First-principles data

Q: What does r²SCAN+rVV10 give for Mg₂₄Zn₇NiTe₃₂ [No. 160] (remark: the magnetic order is undecided)?
A: The maximum magnetic moment on an individual atom is 1.41 μB, the saturation magnetic polarisation Js is 0.01 T and the energy advantage of parallel spin alignment over the best alternative arrangement is 0.0 meV per magnetic atom.

Task: estimate the r²SCAN+rVV10 result for Sc₄BiS₂ [No. 62] (remark: the magnetic order is undecided).
Answer: maximum magnetic moment on an individual atom 0.09 μB, saturation magnetic polarisation Js 0.04 T and magnitude of the spin polarization at the Fermi level 21 %

Q: What does r²SCAN give for Nd₂CuSnO₆ [No. 11] (remark: 4f moments left out)?
A: The maximum magnetic moment on an individual atom is 0.54 μB, the saturation magnetic polarisation Js is 0.00 T and the energy advantage of parallel spin alignment over the best alternative arrangement is -108 meV per magnetic atom.

Q: What does r²SCAN give for ScFePd₆ [No. 225]?
A: The maximum magnetic moment on an individual atom is 3.63 μB, the saturation magnetic polarisation Js is 0.41 T, the magnitude of the spin polarization at the Fermi level is 21 % and the energy advantage of parallel spin alignment over the best alternative arrangement is 13 meV per magnetic atom.

Q: What does r²SCAN+rVV10 give for Ag₈Hg₇WSb₈Se₁₆ [No. 1]?
A: The maximum magnetic moment on an individual atom is 1.03 μB, the saturation magnetic polarisation Js is 0.00 T, the magnitude of the spin polarization at the Fermi level is 0.00 % and the energy advantage of parallel spin alignment over the best alternative arrangement is -6 meV per magnetic atom.

Task: estimate the GGA-PBEsol result for CaCrF₄ [No. 140].
Answer: maximum magnetic moment on an individual atom 2.97 μB, saturation magnetic polarisation Js 0.00 T and energy advantage of parallel spin alignment over the best alternative arrangement -2 meV per magnetic atom

Q: What does r²SCAN give for Ti6InBi [Pm-3]?
A: The maximum magnetic moment on an individual atom is 0.81 μB, the saturation magnetic polarisation Js is 0.54 T, the magnitude of the spin polarization at the Fermi level is 7 % and the energy advantage of parallel spin alignment over the best alternative arrangement is 14 meV per magnetic atom.

Task: estimate the r²SCAN+U result for Li₆Co₅(P₂O₇)₄ [No. 2] (remark: the magnetic order is undecided).
Answer: maximum magnetic moment on an individual atom 2.61 μB, saturation magnetic polarisation Js 0.07 T and energy advantage of parallel spin alignment over the best alternative arrangement -1 meV per magnetic atom

Q: What does r²SCAN+U give for orthorhombic BiCrO₃?
A: The maximum magnetic moment on an individual atom is 2.41 μB, the saturation magnetic polarisation Js is 0.00 T and the energy advantage of parallel spin alignment over the best alternative arrangement is -30 meV per magnetic atom.
In the lab, BiCrO3 (C2/c) shows a saturation moment per atom of 0.01 μB (in a saturating field, approximate weak net moment of antiferromagnet, below 120 K). In the lab, BiCrO3 (monoclinic distorted perovskite, C2/c) shows an ordered moment of 2.55 μB (powder, for Cr, neutron diffraction).

Task: estimate the r²SCAN result for Ba₃MgO [No. 221].
Answer: maximum magnetic moment on an individual atom 0.29 μB, saturation magnetic polarisation Js 0.00 T, magnitude of the spin polarization at the Fermi level 0.00 % and energy advantage of parallel spin alignment over the best alternative arrangement -19 meV per magnetic atom

Q: What does r²SCAN+rVV10 give for Y3Zr2N4 [P-3m1]?
A: The maximum magnetic moment on an individual atom is 0.12 μB, the saturation magnetic polarisation Js is 0.00 T and the magnitude of the spin polarization at the Fermi level is 0.00 %.

Task: estimate the optB86b-vdW result for MnSbSe₄ [No. 12] (remark: the magnetic order is undecided).
Answer: maximum magnetic moment on an individual atom 2.73 μB, saturation magnetic polarisation Js 0.20 T, magnitude of the spin polarization at the Fermi level 17 % and energy advantage of parallel spin alignment over the best alternative arrangement 1 meV per magnetic atom